First-principles data

Task: estimate the SG4 result for rock-salt ZrC.
Answer: DOS within ~0.2 eV of E_F 0.153 states/eV per atom and avg. Fermi velocity v_F 5.636 10⁵ m/s

Q: What does vdW-DF3-opt1 give for V3Ni2 (I4/mmm) (+2% uniaxial strain along [001], other dimensions held)?
A: The DOS within ~0.2 eV of E_F is 0.918 states/eV per atom, the strain energy per atom is 5.383 meV atom⁻¹ and the uniaxial stress σ (positive in tension) is 7.398 GPa.

Q: What does DD-r2SCANH give for NaGeCl3 (R3c) (biaxially strained by +2.25% in the (0001) plane, cell otherwise fixed)?
A: The computed minimum direct band gap is 6.944 eV.

Task: estimate the GLLB-SC result for TiSrN2 (P4/nmm).
Answer: computed VBM–CBM gap 2.08 eV
Measurements on TiSrN2 (P4/nmm) find a band gap of 1.63 eV (polycrystal, optical absorption edge).